CdZn2O3 in Cm | MACE-MPA-0 (machine-learned potential) | enthalpy of formation: -1.41 eV atom⁻¹
Cd2AsI in P3m1, sheet, 2 layers | r2SCAN+D3(BJ) (remark: doubtful: the gap is so narrow that the bands may be crossed or inverted) | calculated lowest direct band-gap energy E_dir: 0.140 eV
rutile TiO2 in P42/mnm, P-on-O substitution (PO), 1 in 16 | DFT (PBEsol) (remark: doubtful) | total magnetization of the cell: 1 μB
Fe2Se3O9 in P63/m | DFT (r2SCAN) (remark: not the ground state) | maximum spin magnetic moment on a single atom: 4.116 μB
TiSiO4 in F-43m | rigid-ion Morse (force field) | volume: 20.0 Å³ per atom
Fe2CoAu in Pmmm | DFT (PBE) | min. optical phonon freq. at Γ (imag. as negative): 110.2 cm-1
TaMoN2 in P3m1, neutral vacant Mo site (VMo) (site 1 of 2), 32-atom cell | DFT (PBEsol) | N(E) within ~0.4 eV of E_F: 0.344 states/eV per atom
Pt4SeS7 in P3m1 | r2SCAN+D3(BJ) | enthalpy of formation: -0.50 eV atom⁻¹
MgZnO2 in R3m, neutral O vacancy (next to 3 Mg and 1 Zn), 28-atom cell, from the pure elements | DFT (r2SCAN) | ΔE_f: 5.78 eV
Hf2ZrGeO8 in P2/m, neutral interstitial Li atom (Li_{i}), 24-atom cell, from the pure elements | DFT (LDA) (remark: doubtful: it includes the strain energy of another functional's geometry) | ΔE_f: -0.93 eV
MoO3-II, H-on-O substitution (HO) (site 2 of 3), 1 in 24 | rVV10 | ΔE_sub: 3.48 eV
WNbO4 in P-6m2, Al substituting for Nb, 1 in 4 | DFT (r2SCAN) | N(E) within ~0.4 eV of E_F: 0.132 states/eV per atom
InSb3Te6 in Cm | PBE+D3(BJ) | average interlayer spacing: 9.864 angstrom
Mg2Hg2Se3S in Fmm2 | PET-OMat-S+D3(BJ) (machine-learned potential) | bulk modulus B: 50 GPa
beta-FeB (001), 7.9 Å film | DFT (PBE) | N(E) within ~0.2 eV of E_F: 0.647 states/eV per atom | spin polarisation of the electronic states near the Fermi level: -38.67 % | maximum spin magnetic moment on a single atom: 1.902 μB
SnF2 (001) in P41212, 6.3 Å film | DFT (PBE) | electron affinity (EA): 2.68 eV
SiGe in Pmma, (100) surface, 4.0 Å film, hydrogen-capped | HSE06@PBE | calculated lowest direct band-gap energy E_dir: 2.848 eV
CdI2-type IrTe2 (10-11), 8.6 Å film | DFT (PBE) | calculated E_gap: 0.00 eV; vs experiment: bulk IrTe2 (C2/m): band gap = 0 eV (a metal, no gap)
CoCuSi4 in R-3m | DFT (PBE) | N(E) within ~0.2 eV of E_F: 0.270 states/eV per atom
Ba2Ag4HfZrO8 in P-1 | DFT (PBEsol) (remark: doubtful) | directional harmonic mean hole mass ⟨1/m_h*⟩⁻¹: 1.580 mₑ
Au2In3Sn in R3m, (11-20) surface, 7.0 Å film | PET-OMAD-S (machine-learned potential) | surface energy: 0.64 J m⁻²
rock-salt ScP (001), 8.0 Å film | DFT (PBE) (remark: doubtful) | work function Φ: 4.17 eV
Si4Ge3Sn in P3m1, neutral vacant Ge site (VGe) (site 2 of 3), 32-atom cell, from the pure elements | PET-OMat-S (machine-learned potential) | ΔE_f: 2.57 eV
D023 HfAl3 | AM05 (remark: doubtful) | N(E) within ~0.4 eV of E_F: 0.260 states/eV per atom